Computed values

CuNbBr3Cl3 (R3)
functional: r²SCAN
atomic volume: 28.7 Å³/atom

TlSe-type KInS2 (I4/mcm)
functional: r²SCAN
atomic volume: 25.7 Å³/atom
experiment: KInS2 (C2/c): volume 27.91 Å³/atom (diffraction)

BiHg2BeF7 (#1)
functional: r²SCAN
atomic volume: 15.3 Å³/atom

YTeCl (#129)
functional: r²SCAN
atomic volume: 25.5 Å³/atom

YPt2Al2 (#139)
functional: r²SCAN
atomic volume: 18.4 Å³/atom

pyrite-type zinc disulfide
functional: r2SCAN+rVV10
atomic volume: 17.3 Å³/atom

RbMoOCl5 (#44)
functional: r2SCAN+rVV10
atomic volume: 28.6 Å³/atom

LiPdTl2 (Fm-3m)
functional: r²SCAN
atomic volume: 19.4 Å³/atom

LiSbS2 (#15)
functional: HSE
atomic volume: 21.5 Å³/atom

Mg2Rh5BeB2 (#127)
functional: r²SCAN
atomic volume: 12.0 Å³/atom

CdZn2TeO6 (R3)
functional: r²SCAN
atomic volume: 11.3 Å³/atom

LiSrHF2 (#123)
functional: r²SCAN
atomic volume: 11.1 Å³/atom